rev-vdW-DF2 run on zircon scandium vanadate, at 6 GPa finished: average volume per atom = 11.4 Å^3/atom [measured: ScVO4 (I41/amd) at ambient pressure: volume = 11.79 Å³/atom (296 K, diffraction)]
PBEsol+D3(BJ) run on NaBaSF (P4/nmm), +3.6% uniaxial strain along [001] finished: E(ε) − E(0) = 3.941 meV per atom, σ_uniaxial (tensile > 0) = 1.713 GPa
r²SCAN run on Au6AgPd (Cmmm) finished: DOS near E_F (about ±0.2 eV) = 0.301 states/eV per atom
AM05 run on Ir2PtNiAl2 (P4mm, tetragonal), on the lattice of Co2PtNiAl2 finished: DOS near E_F (about ±0.2 eV) = 0.654 states/eV per atom
GGA-PBEsol run on NaCrTiS4 (Cm, monoclinic), at 2.5 GPa finished: net spin moment = 0.43 μB/atom
LDA run on Sn2PbC (I-42d) finished: average volume per atom = 23.1 Å^3/atom
r2SCAN+SOC run on NbZn3Pt4 (I4/mmm, tetragonal) finished: DOS near E_F (about ±0.4 eV) = 0.554 states/eV per atom, ΔH_mix relative to NbPt (P4/mmm) and ZnPt (P4/mmm) = 144.8 meV per atom
PET-OMAD-S (machine-learned potential) run on Zr6Al3CN2 (C2/m, monoclinic) finished: incompressibility = 124 GPa
HSEsol run on Nb10SnPb (C2/m), -1.5% uniaxial strain along [100] finished: average volume per atom = 18.0 Å^3/atom
HSE run on TlGa3Al2N6 (P3m1, trigonal) finished: conduction-band effective mass = 0.25 m_0
r²SCAN run on TiW2C2 (Immm, orthorhombic), on the lattice of TiV2C2 finished: DOS near E_F (about ±0.2 eV) = 0.519 states/eV per atom, Drude plasma energy ħω_p averaged over directions = 5.246 eV, orientationally averaged ρλ figure of merit = 8.939 10⁻¹⁶ Ω m²
GGA-PBEsol run on Pb3CdSTe3 (R3m, rhombohedral) (remark: doubtful) finished: average ε_∞ = 24.50, isotropically averaged refractive index n(λ → ∞) = 4.950
r²SCAN run on Zn3Si (Cmmm) finished: DOS near E_F (about ±0.2 eV) = 0.261 states/eV per atom, Fermi velocity averaged over the Fermi surface = 13.91 10⁵ m/s, Drude plasma energy ħω_p averaged over directions = 11.34 eV, orientationally averaged ρλ figure of merit = 6.260 10⁻¹⁶ Ω m²
HSE run on HfTa3Rh4 (Cm, monoclinic), -0.8% biaxial strain in the (001) plane finished: DOS near E_F (about ±0.2 eV) = 0.513 states/eV per atom
SOGGA run on In6NPSb4 (Pmm2, orthorhombic) finished: DOS near E_F (about ±0.4 eV) = 0.130 states/eV per atom
r²SCAN run on In4Bi3N (P-43m, cubic) finished: average volume per atom = 31.4 Å^3/atom
AFQMC run on LiCdPO4 (I-4) finished: cohesive energy (E_coh) = 4.712 eV/atom
MACE-MPA-0 (machine-learned potential) run on TiPtNiZn (I-4m2, tetragonal) finished: single-crystal elastic constant C44 = 92.52 GPa, ν_H = 0.347
GGA-PBEsol run on W3Rh (Pm-3n, cubic) finished: average volume per atom = 15.2 Å^3/atom
HSE run on Li2SrPbAs2 (P-3m1, trigonal), on the lattice of Li2SrPbSb2 finished: strong optical absorption onset E_onset at 10 μm⁻¹ = 1.431 eV, R(589 nm) = 51.79 %, RI at 589 nm = 5.221, absorption index k at 589 nm = 2.148, RI at 193 nm = 1.228, absorption index k at 193 nm = 1.766
SevenNet-0 (machine-learned potential) run on Sc9Hf2Zr (Immm, orthorhombic) (remark: without LO-TO splitting) finished: highest-frequency Γ mode without LO–TO splitting = 161 cm-1
HSE run on CaMgHgF6 (Imm2, orthorhombic) (remark: doubtful: it includes the strain energy of another functional's geometry) finished: formation enthalpy = -2.99 eV/atom
HSE run on SrCa4O5 (C2/m, monoclinic) finished: calculated smallest direct gap = 5.477 eV
PET-OMat-S (machine-learned potential) run on wolframite-type NiMoO4 (P2/c), +2.4% uniaxial strain along [100] (remark: not the ground state) finished: wavenumber of the lowest-lying optical phonon at the Brillouin zone centre (negative if imaginary) = 108.2 cm-1
r²SCAN run on ScNi2Si2 (I4/mmm, tetragonal) finished: average volume per atom = 13.7 Å^3/atom
r²SCAN run on Ra2ZrSnO6 (Fm-3m, cubic) finished: average volume per atom = 14.9 Å^3/atom
MACE-MPA-0 (machine-learned potential) run on ScIrCoGa (F-43m, cubic) finished: longitudinal wave speed c_L in a polycrystal = 5.130 km/s, aggregate shear-wave velocity V_S = 2.690 km/s, Debye temperature derived from elastic moduli = 367.2 K
N12 run on Sc2Cu2S2TeSe (Cm, monoclinic) finished: average volume per atom = 19.9 Å^3/atom
r²SCAN run on L12 TiPd3 (Pm-3m), -2% biaxial strain in the (001) plane finished: DOS near E_F (about ±0.2 eV) = 0.457 states/eV per atom, Fermi velocity averaged over the Fermi surface = 2.401 10⁵ m/s, E(ε) − E(0) = 10.91 meV per atom, average of the two in-plane principal stresses (tension taken as positive) = -6.307 GPa
LDA run on SrAl2C2 (P-3m1), +1.6% biaxial strain in the (0001) plane finished: calculated band gap E_g = 0.42 eV
r²SCAN run on Si2S3O (C2, monoclinic) finished: calculated band gap E_g = 3.78 eV
GGA-PBEsol run on Cd2ZnSeTe2 (I-4m2, tetragonal), +3.6% shear strain between [001] and [100] finished: E(ε) − E(0) = 2.883 meV per atom, shearing stress = 0.855 GPa